B3LYP run on barium tellurite (BaTeO3) (space group #11) (remark: without LO-TO splitting) finished: highest phonon wavenumber at q = 0 (without LO–TO splitting) = 739 cm^-1; vs measured: highest zone-centre phonon 750 cm⁻¹ (infrared absorption)
hybrid DFT (HSE06) run on MgZnO2 (space group Pna21) (remark: without LO-TO splitting) finished: highest phonon wavenumber at q = 0 (without LO–TO splitting) = 581 cm^-1
hybrid DFT (HSE06) run on Ba4Zr3TiO12 (space group P4/mmm) (remark: without LO-TO splitting) finished: highest phonon wavenumber at q = 0 (without LO–TO splitting) = 728 cm^-1
r²SCANh run on calcium orthogermanate (Ca2GeO4) (space group #62) (remark: without LO-TO splitting) finished: highest phonon wavenumber at q = 0 (without LO–TO splitting) = 767 cm^-1
r²SCANh run on alpha-bismuth tetratitanate (remark: without LO-TO splitting) finished: highest phonon wavenumber at q = 0 (without LO–TO splitting) = 908 cm^-1
r²SCANh run on orthorhombic CaHfO3 (space group Pnma) (remark: without LO-TO splitting) finished: highest phonon wavenumber at q = 0 (without LO–TO splitting) = 803 cm^-1
r²SCANh run on MoSb14O24 (space group #1) (remark: without LO-TO splitting) finished: highest phonon wavenumber at q = 0 (without LO–TO splitting) = 979 cm^-1
r²SCAN+rVV10 run on Zn2TaN3 (space group #36) (remark: without LO-TO splitting) finished: highest phonon wavenumber at q = 0 (without LO–TO splitting) = 848 cm^-1
r²SCAN+rVV10 run on Ga3SiCN3 (space group #6) (remark: without LO-TO splitting) finished: highest phonon wavenumber at q = 0 (without LO–TO splitting) = 802 cm^-1
DFT (r2SCAN) run on RbCO (space group #139) (remark: without LO-TO splitting) finished: highest phonon wavenumber at q = 0 (without LO–TO splitting) = 2270 cm^-1
r²SCAN0 run on Ba4PtO6 (space group #167) (remark: without LO-TO splitting) finished: highest phonon wavenumber at q = 0 (without LO–TO splitting) = 550 cm^-1
r²SCANh run on double perovskite Ca2InTaO6 (remark: without LO-TO splitting) finished: highest phonon wavenumber at q = 0 (without LO–TO splitting) = 810 cm^-1
r²SCANh run on AgAlGeSe4 (space group I-4) (remark: without LO-TO splitting) finished: highest phonon wavenumber at q = 0 (without LO–TO splitting) = 367 cm^-1
r²SCANh run on Li2ZnSiSe4 (space group #82) (remark: without LO-TO splitting) finished: highest phonon wavenumber at q = 0 (without LO–TO splitting) = 420 cm^-1
r²SCAN+rVV10 run on sodium hexahydroxogermanate (Na2Ge(OH)6) (space group #147) (remark: without LO-TO splitting) finished: highest phonon wavenumber at q = 0 (without LO–TO splitting) = 3663 cm^-1
DFT (r2SCAN) run on CdZnSi2P4 (space group #82) (remark: without LO-TO splitting) finished: highest phonon wavenumber at q = 0 (without LO–TO splitting) = 488 cm^-1
DFT (r2SCAN) run on GeSb12O20 (space group #197) (remark: without LO-TO splitting) finished: highest phonon wavenumber at q = 0 (without LO–TO splitting) = 705 cm^-1
r²SCAN+rVV10 run on Ca3ZnTe4 (space group #215) (remark: without LO-TO splitting) finished: highest phonon wavenumber at q = 0 (without LO–TO splitting) = 206 cm^-1
r²SCANh run on MgZnS2 (space group #115) (remark: without LO-TO splitting) finished: highest phonon wavenumber at q = 0 (without LO–TO splitting) = 352 cm^-1
DFT (r2SCAN) run on Ca2Sn3O8 (space group #12) (remark: without LO-TO splitting) finished: highest phonon wavenumber at q = 0 (without LO–TO splitting) = 629 cm^-1
DFT (r2SCAN) run on RbCuO2 (space group #63) (remark: without LO-TO splitting) finished: highest phonon wavenumber at q = 0 (without LO–TO splitting) = 671 cm^-1
r²SCAN+rVV10 run on Cu2Ga2TeS3 (space group #5) (remark: without LO-TO splitting) finished: highest phonon wavenumber at q = 0 (without LO–TO splitting) = 343 cm^-1
DFT (r2SCAN) run on Pr3O4Br (space group #63) (remark: without LO-TO splitting) finished: highest phonon wavenumber at q = 0 (without LO–TO splitting) = 567 cm^-1
r²SCANh run on tantala (Ta2O5) (space group #5) (remark: without LO-TO splitting) finished: highest phonon wavenumber at q = 0 (without LO–TO splitting) = 792 cm^-1
HSEsol run on Cs2ZnTiS4 (space group Fddd) (remark: without LO-TO splitting) finished: highest phonon wavenumber at q = 0 (without LO–TO splitting) = 473 cm^-1
DFT (r2SCAN) run on Sr2ZnSbP (space group #36) (remark: without LO-TO splitting) finished: highest phonon wavenumber at q = 0 (without LO–TO splitting) = 311 cm^-1
DFT (r2SCAN) run on Sr2MgWO6 (space group I4/m) (remark: without LO-TO splitting) finished: highest phonon wavenumber at q = 0 (without LO–TO splitting) = 853 cm^-1; vs measured: highest zone-centre phonon 857 cm⁻¹ (powder, Raman)
r²SCAN+rVV10 run on PbSnTe2 (space group R-3m) (remark: without LO-TO splitting) finished: highest phonon wavenumber at q = 0 (without LO–TO splitting) = 111 cm^-1; vs measured: Pb0.5Sn0.5Te (alloy, cubic rocksalt, Fm-3m): highest zone-centre phonon 41.13 cm⁻¹ (300 K, inelastic neutron scattering)
r²SCANh run on CaLa2SnO6 (space group #148) (remark: without LO-TO splitting) finished: highest phonon wavenumber at q = 0 (without LO–TO splitting) = 663 cm^-1
DFT (r2SCAN) run on Zn4O3S (space group #121) (remark: without LO-TO splitting) finished: highest phonon wavenumber at q = 0 (without LO–TO splitting) = 496 cm^-1
r²SCAN+U+rVV10 run on Sr2Fe2O5 (space group #46) (remark: without LO-TO splitting) finished: highest phonon wavenumber at q = 0 (without LO–TO splitting) = 699 cm^-1; vs measured: highest zone-centre phonon 660 cm⁻¹ (Raman)
r²SCANh run on Cu2CdSiS4 (space group #121) (remark: without LO-TO splitting) finished: highest phonon wavenumber at q = 0 (without LO–TO splitting) = 517 cm^-1